Ca6AsP2I3 [C2/m]; PET-OMAD-S (machine-learned potential); volume 28.9 Å³ per atom
zinc-blende InP [F-43m]; revPBE; volume 27.1 Å³ per atom [measured: volume 25.41 Å³/atom (diffraction)]
rock-salt MgSe [Fm-3m]; revTPSS; volume 20.6 Å³ per atom
spinel ZnIn2O4; PET-OMAD-S (machine-learned potential); volume 12.7 Å³ per atom
B2 AuLu; DFT-PBEsol; volume 21.1 Å³ per atom [measured: volume 21.35 Å³/atom (diffraction)]
rock-salt SrTe, +2.4% (111) biaxial strain; PET-OMat-S (machine-learned potential); volume 39.0 Å³ per atom
ordered AlAs0.75P0.25 [P-43m]; DFT (LDA); volume 21.8 Å³ per atom
double perovskite Ba2LaIrO6 [R-3]; DFT-PBEsol; volume 15.4 Å³ per atom
zinc-blende AlAs [F-43m], uniaxial [001] strain of +1%; PBE+D3(BJ); volume 22.9 Å³ per atom [measured: unstrained AlAs (F-43m): volume 22.67 Å³/atom (diffraction)]
HfSiC2 [P3m1]; PET-OMat-S (machine-learned potential); volume 13.3 Å³ per atom
lonsdaleite Ge, under 6 GPa pressure; Tersoff (force field); volume 21.1 Å³ per atom [measured: Ge (Fd-3m) at ambient pressure: volume 22.63 Å³/atom (diffraction)]
LaZn [Pm-3m]; PET-OMAD-S (machine-learned potential); volume 24.9 Å³ per atom [measured: volume 26.37 Å³/atom (diffraction)]